{"formula": "rhombohedral InZr2N", "sg": "R3m", "xc": "r²SCAN", "enthalpy of formation [eV/atom]": -1.2}
{"formula": "tetragonal ordered Ba0.5Sr1.5Zn", "sg": "P4mm", "case": "+2% uniaxial deformation along [001]", "xc": "r2SCAN+SOC", "calculated energy gap [eV]": 0.0}
{"formula": "tetragonal Tl2CuPSe2", "sg": "I-4m2", "xc": "vdW-DF3-opt1", "volume [Å³ per atom]": 26}
{"formula": "AlZr3Ti2", "sg": "P4/mmm", "xc": "r²SCAN", "density of states within about 0.2 eV of the Fermi energy [states/eV per atom]": 1.247, "direction-averaged ω_p [eV]": 4.170, "ab-plane unscreened plasma frequency [eV]": 4.547, "free-carrier plasma energy in the c direction [eV]": 3.291, "direction-averaged resistivity scaling figure of merit (ρ_0λ) [10⁻¹⁶ Ω m²]": 9.631, "in-plane ρλ product [10⁻¹⁶ Ω m²]": 7.967}
{"formula": "Pb2Zn5S5Te2", "sg": "R3m", "case": "on the lattice of Cd2Zn5S5Te2", "xc": "PBEsol", "remark": "without LO-TO splitting", "ω_max(Γ) [cm-1]": 371}
{"formula": "monoclinic zirconium oxide", "sg": "P21/c", "xc": "HSE06", "calculated energy gap [eV]": 5.2, "measured": "band gap = 5.5 eV"}
{"formula": "trigonal WSSe", "sg": "P-3m1", "case": "biaxial ε_∥ = -2.4%, (0001) plane", "xc": "LDA", "strain-induced change in total energy [meV per atom]": 19.55, "average of the two in-plane principal stresses (tension taken as positive) [GPa]": -7.265}
{"formula": "tetragonal NiCrBaAs2", "sg": "I-4m2", "xc": "LAK", "remark": "doubtful", "density of states within about 0.2 eV of the Fermi energy [states/eV per atom]": 0.269, "spin polarization near E_F [%]": 99.42, "maximum spin magnetic moment on a single atom [μB]": 3.118}
{"formula": "Pt2Si", "sg": "I4/mmm", "case": "+1.2% biaxial strain in the (100) plane", "xc": "PBEsol", "minimum optical phonon frequency ω_min at the Γ point (imaginary modes negative) [cm-1]": 129.0}
{"formula": "monoclinic NbTaSr2O7", "sg": "Cm", "xc": "HSE06", "ρ [g/cm³]": 4.760, "average distance from each atom to its closest neighbor [Å]": 1.960, "lattice parameter a [Å]": 6.853, "cell length b [Å]": 10.31, "c-axis lattice parameter [Å]": 5.662, "angle between the a and c axes of the conventional cell [deg]": 101.9}
{"formula": "orthorhombic In3TlBr4", "sg": "Cmmm", "xc": "rev-vdW-DF2", "enthalpy of formation [eV/atom]": -0.9}
{"formula": "Be4SiGe", "sg": "R-3m", "xc": "LDA", "minimum optical phonon frequency ω_min at the Γ point (imaginary modes negative) [cm-1]": -62.33}
{"formula": "trigonal SnTaZrS6", "sg": "P3m1", "xc": "rVV10", "volume [Å³ per atom]": 22}
{"formula": "K2GeBr4", "sg": "C2/m", "case": "on the lattice of K2SnBr4", "xc": "GW (G0W0@PBEsol)", "calculated smallest direct gap [eV]": 3.967}
{"formula": "tetragonal Al3CuRh2W2", "sg": "P4mm", "case": "in the W2Ag2CuAl3 lattice", "xc": "LAK", "calculated energy gap [eV]": 0.0}
{"formula": "orthorhombic NiPt2Ir", "sg": "Pmmm", "xc": "PBEsol", "net spin moment [μ_B/atom]": 0.1}